Computed values

| Formula | Space group | Theory | Remark | Result | measured |
|---|---|---|---|---|---|
| Mn3(BO3)2 | Pnnm | r2SCAN meta-GGA | without scattering by spins | κ_ph,a (300 K, r2SCAN BTE) 3.82 W/m·K; κ_ph(300 K) parallel to b from the Peierls–Boltzmann equation at the r²SCAN level 3.90 W/m·K; c-axis κ_lat at 300 K from first-principles Boltzmann transport (r²SCAN) 3.48 W/m·K; average LTC at 300 K excluding isotope scattering, from r2SCAN Boltzmann transport calculations 3.85 W/m·K; LTC in the direction of easiest heat flow at 300 K from the phonon Boltzmann equation at the r2SCAN level 3.90 W/m·K | - |
| AlGaCu2SeS3 | P1 | r2SCAN meta-GGA | - | κ_ph,a (300 K, r2SCAN BTE) 7.40 W/m·K; κ_ph(300 K) parallel to b from the Peierls–Boltzmann equation at the r²SCAN level 7.01 W/m·K; c-axis κ_lat at 300 K from first-principles Boltzmann transport (r²SCAN) 7.28 W/m·K; cutoff MFP giving half of the total lattice thermal conductivity at 300 K by the BTE with the r2SCAN meta-GGA 216.0 nm; average LTC at 300 K excluding isotope scattering, from r2SCAN Boltzmann transport calculations 7.29 W/m·K; τ_4ph⁻¹/τ_tot⁻¹ for heat-carrying modes (r2SCAN-BTE, T = 300 K) 10.8 % | - |
| Ga4GeAs2Se | I-42m | r2SCAN+rVV10 | - | κ_ph,a (300 K, r2SCAN BTE) 17.53 W/m·K; κ_ph(300 K) parallel to b from the Peierls–Boltzmann equation at the r²SCAN level 17.53 W/m·K; c-axis κ_lat at 300 K from first-principles Boltzmann transport (r²SCAN) 15.57 W/m·K; cutoff MFP giving half of the total lattice thermal conductivity at 300 K by the BTE with the r2SCAN meta-GGA 126.4 nm; average LTC at 300 K excluding isotope scattering, from r2SCAN Boltzmann transport calculations 17.29 W/m·K; τ_4ph⁻¹/τ_tot⁻¹ for heat-carrying modes (r2SCAN-BTE, T = 300 K) 9.5 % | - |
| Zn2TeO5 | C2/c | r2SCAN meta-GGA | - | κ_ph,a (300 K, r2SCAN BTE) 3.28 W/m·K; κ_ph(300 K) parallel to b from the Peierls–Boltzmann equation at the r²SCAN level 2.55 W/m·K; c-axis κ_lat at 300 K from first-principles Boltzmann transport (r²SCAN) 4.01 W/m·K; cutoff MFP giving half of the total lattice thermal conductivity at 300 K by the BTE with the r2SCAN meta-GGA 12.2 nm; average LTC at 300 K excluding isotope scattering, from r2SCAN Boltzmann transport calculations 3.34 W/m·K; τ_4ph⁻¹/τ_tot⁻¹ for heat-carrying modes (r2SCAN-BTE, T = 300 K) 16.8 % | - |
| ZnSmPO | R-3m | r2SCAN meta-GGA | - | κ_ph,a (300 K, r2SCAN BTE) 10.71 W/m·K; κ_ph(300 K) parallel to b from the Peierls–Boltzmann equation at the r²SCAN level 10.71 W/m·K; c-axis κ_lat at 300 K from first-principles Boltzmann transport (r²SCAN) 5.81 W/m·K; cutoff MFP giving half of the total lattice thermal conductivity at 300 K by the BTE with the r2SCAN meta-GGA 75.8 nm; average LTC at 300 K excluding isotope scattering, from r2SCAN Boltzmann transport calculations 9.39 W/m·K; τ_4ph⁻¹/τ_tot⁻¹ for heat-carrying modes (r2SCAN-BTE, T = 300 K) 6.7 % | - |
| CrSr5N5 | C2/m | r2SCAN+rVV10 | - | κ_ph,a (300 K, r2SCAN BTE) 4.66 W/m·K; κ_ph(300 K) parallel to b from the Peierls–Boltzmann equation at the r²SCAN level 4.90 W/m·K; c-axis κ_lat at 300 K from first-principles Boltzmann transport (r²SCAN) 2.51 W/m·K; cutoff MFP giving half of the total lattice thermal conductivity at 300 K by the BTE with the r2SCAN meta-GGA 68.6 nm; average LTC at 300 K excluding isotope scattering, from r2SCAN Boltzmann transport calculations 4.05 W/m·K; τ_4ph⁻¹/τ_tot⁻¹ for heat-carrying modes (r2SCAN-BTE, T = 300 K) 3.6 % | - |
| BaYAgTe3 | Cmcm | r2SCAN+rVV10 | - | κ_ph,a (300 K, r2SCAN BTE) 1.98 W/m·K; κ_ph(300 K) parallel to b from the Peierls–Boltzmann equation at the r²SCAN level 0.97 W/m·K; c-axis κ_lat at 300 K from first-principles Boltzmann transport (r²SCAN) 1.28 W/m·K; cutoff MFP giving half of the total lattice thermal conductivity at 300 K by the BTE with the r2SCAN meta-GGA 20.5 nm; average LTC at 300 K excluding isotope scattering, from r2SCAN Boltzmann transport calculations 1.42 W/m·K; τ_4ph⁻¹/τ_tot⁻¹ for heat-carrying modes (r2SCAN-BTE, T = 300 K) 12.9 % | - |
| WSr3O6 | P21/c | r2SCAN meta-GGA | - | κ_ph,a (300 K, r2SCAN BTE) 1.64 W/m·K; κ_ph(300 K) parallel to b from the Peierls–Boltzmann equation at the r²SCAN level 1.61 W/m·K; c-axis κ_lat at 300 K from first-principles Boltzmann transport (r²SCAN) 1.68 W/m·K; cutoff MFP giving half of the total lattice thermal conductivity at 300 K by the BTE with the r2SCAN meta-GGA 12.7 nm; average LTC at 300 K excluding isotope scattering, from r2SCAN Boltzmann transport calculations 1.69 W/m·K; τ_4ph⁻¹/τ_tot⁻¹ for heat-carrying modes (r2SCAN-BTE, T = 300 K) 17.5 % | - |
| CdCuAgSiS4 | I-4 | r2SCAN meta-GGA | - | κ_ph,a (300 K, r2SCAN BTE) 1.78 W/m·K; κ_ph(300 K) parallel to b from the Peierls–Boltzmann equation at the r²SCAN level 1.78 W/m·K; c-axis κ_lat at 300 K from first-principles Boltzmann transport (r²SCAN) 1.28 W/m·K; cutoff MFP giving half of the total lattice thermal conductivity at 300 K by the BTE with the r2SCAN meta-GGA 55.7 nm; average LTC at 300 K excluding isotope scattering, from r2SCAN Boltzmann transport calculations 1.63 W/m·K; τ_4ph⁻¹/τ_tot⁻¹ for heat-carrying modes (r2SCAN-BTE, T = 300 K) 22.8 % | - |
| α-quartz BeF2 | P3121 | r2SCAN meta-GGA | - | κ_ph,a (300 K, r2SCAN BTE) 2.36 W/m·K; κ_ph(300 K) parallel to b from the Peierls–Boltzmann equation at the r²SCAN level 2.36 W/m·K; c-axis κ_lat at 300 K from first-principles Boltzmann transport (r²SCAN) 3.57 W/m·K; cutoff MFP giving half of the total lattice thermal conductivity at 300 K by the BTE with the r2SCAN meta-GGA 2.4 nm; average LTC at 300 K excluding isotope scattering, from r2SCAN Boltzmann transport calculations 2.77 W/m·K; τ_4ph⁻¹/τ_tot⁻¹ for heat-carrying modes (r2SCAN-BTE, T = 300 K) 29.8 % | - |
| MgKAs | P4/nmm | r2SCAN meta-GGA | - | κ_ph,a (300 K, r2SCAN BTE) 5.76 W/m·K; κ_ph(300 K) parallel to b from the Peierls–Boltzmann equation at the r²SCAN level 5.76 W/m·K; c-axis κ_lat at 300 K from first-principles Boltzmann transport (r²SCAN) 1.88 W/m·K; cutoff MFP giving half of the total lattice thermal conductivity at 300 K by the BTE with the r2SCAN meta-GGA 22.2 nm; average LTC at 300 K excluding isotope scattering, from r2SCAN Boltzmann transport calculations 4.54 W/m·K; τ_4ph⁻¹/τ_tot⁻¹ for heat-carrying modes (r2SCAN-BTE, T = 300 K) 12.2 % | - |
| AlGeP | P3m1 | r2SCAN meta-GGA | - | κ_ph,a (300 K, r2SCAN BTE) 54.84 W/m·K; κ_ph(300 K) parallel to b from the Peierls–Boltzmann equation at the r²SCAN level 54.84 W/m·K; c-axis κ_lat at 300 K from first-principles Boltzmann transport (r²SCAN) 30.69 W/m·K; cutoff MFP giving half of the total lattice thermal conductivity at 300 K by the BTE with the r2SCAN meta-GGA 157.1 nm; average LTC at 300 K excluding isotope scattering, from r2SCAN Boltzmann transport calculations 50.63 W/m·K; τ_4ph⁻¹/τ_tot⁻¹ for heat-carrying modes (r2SCAN-BTE, T = 300 K) 7.0 % | - |
| AlAgTe2 | I-42d | r2SCAN meta-GGA | - | κ_ph,a (300 K, r2SCAN BTE) 1.66 W/m·K; κ_ph(300 K) parallel to b from the Peierls–Boltzmann equation at the r²SCAN level 1.66 W/m·K; c-axis κ_lat at 300 K from first-principles Boltzmann transport (r²SCAN) 1.58 W/m·K; cutoff MFP giving half of the total lattice thermal conductivity at 300 K by the BTE with the r2SCAN meta-GGA 69.3 nm; average LTC at 300 K excluding isotope scattering, from r2SCAN Boltzmann transport calculations 1.64 W/m·K; τ_4ph⁻¹/τ_tot⁻¹ for heat-carrying modes (r2SCAN-BTE, T = 300 K) 23.6 % | - |
| Al2BeSiN4 | I-42m | r2SCAN meta-GGA | - | κ_ph,a (300 K, r2SCAN BTE) 101.99 W/m·K; κ_ph(300 K) parallel to b from the Peierls–Boltzmann equation at the r²SCAN level 101.99 W/m·K; c-axis κ_lat at 300 K from first-principles Boltzmann transport (r²SCAN) 118.41 W/m·K; cutoff MFP giving half of the total lattice thermal conductivity at 300 K by the BTE with the r2SCAN meta-GGA 127.2 nm; average LTC at 300 K excluding isotope scattering, from r2SCAN Boltzmann transport calculations 108.59 W/m·K; τ_4ph⁻¹/τ_tot⁻¹ for heat-carrying modes (r2SCAN-BTE, T = 300 K) 2.4 % | - |
| Lu2Si2O7 | C2/m | r2SCAN meta-GGA | - | κ_ph,a (300 K, r2SCAN BTE) 11.00 W/m·K; κ_ph(300 K) parallel to b from the Peierls–Boltzmann equation at the r²SCAN level 7.20 W/m·K; c-axis κ_lat at 300 K from first-principles Boltzmann transport (r²SCAN) 9.41 W/m·K; cutoff MFP giving half of the total lattice thermal conductivity at 300 K by the BTE with the r2SCAN meta-GGA 72.7 nm; average LTC at 300 K excluding isotope scattering, from r2SCAN Boltzmann transport calculations 9.30 W/m·K; τ_4ph⁻¹/τ_tot⁻¹ for heat-carrying modes (r2SCAN-BTE, T = 300 K) 10.3 % | thermal conductivity 4.4 W/(m K) (295 K), thermal conductivity 8.7 W/(m K) (polycrystal, 295 K, steady-state thermoreflectance) |
| GaAl2N3 | Cm | r2SCAN meta-GGA | - | κ_ph,a (300 K, r2SCAN BTE) 110.29 W/m·K; κ_ph(300 K) parallel to b from the Peierls–Boltzmann equation at the r²SCAN level 156.03 W/m·K; c-axis κ_lat at 300 K from first-principles Boltzmann transport (r²SCAN) 116.50 W/m·K; cutoff MFP giving half of the total lattice thermal conductivity at 300 K by the BTE with the r2SCAN meta-GGA 624.0 nm; average LTC at 300 K excluding isotope scattering, from r2SCAN Boltzmann transport calculations 134.62 W/m·K; τ_4ph⁻¹/τ_tot⁻¹ for heat-carrying modes (r2SCAN-BTE, T = 300 K) 1.9 % | - |